Computed values

Compound & Space group & Case & Functional & Remark & Result & measured \\
\hline
AlEuIn6Pt2 & No. 139 & - & PBE+U & - & highest spin moment of any atom 6.710 μ_B & - \\
AuCrO2 & No. 166 & under an applied pressure of 10 GPa & vdW-DF-cx & - & highest spin moment of any atom 2.808 μ_B & - \\
Bi2FeLaO6 & No. 146 & - & DFT-PBE & - & highest spin moment of any atom 4.132 μ_B & - \\
α-cobalt(II) sulfate & - & (100) in-plane biaxial strain of -2.4% & DFT-r2SCAN & - & highest spin moment of any atom 2.724 μ_B; strain-induced change in total energy 5.803 meV per atom; mean in-plane stress (negative in compression) -3.087 GPa & unstrained CoSO4 (α, Cmcm): ordered moment 3.3 μB (for Co, 4.2 K) \\
Ga3Hf3Ti2 & No. 193 & (0001) in-plane biaxial strain of +1.6% & DFT-r2SCAN & - & highest spin moment of any atom 0.561 μ_B & - \\
Ba2O6RuSn & No. 123 & - & DFT-PBE & doubtful & highest spin moment of any atom 1.515 μ_B & - \\
kalininite (zinc thiochromite) & - & - & DFT-r2SCAN & - & highest spin moment of any atom 2.769 μ_B & - \\
CoO2Zn & No. 156 & ordered, space group P3m1, 50% unlike pairs & DFT-PBE & - & highest spin moment of any atom 2.445 μ_B & - \\
CoFeMnPt & No. 47 & - & DFT-PBEsol & - & highest spin moment of any atom 2.710 μ_B & - \\
cubic perovskite strontium ferrate(IV) & No. 221 & opposite spins on successive (001) layers & DFT-PBEsol & - & highest spin moment of any atom 2.783 μ_B; energy relative to the ferromagnetically initialized state 99.17 meV per Fe atom & SrFeO3 (cubic perovskite, Pm-3m): ordered moment 2.96 μB (single crystal, for Fe, 2 K, single-crystal neutron diffraction) \\
InO9TlV4 & No. 12 & - & PBE+U & - & highest spin moment of any atom 1.100 μ_B & - \\
rhodochrosite (manganese(II) carbonate) & - & (10-10) in-plane biaxial strain of -1% & DFT-PBEsol & - & highest spin moment of any atom 4.442 μ_B; strain-induced change in total energy 1.274 meV per atom; mean in-plane stress (negative in compression) -1.698 GPa & unstrained MnCO3 (calcite, R-3c): ordered moment 5 μB (for Mn) \\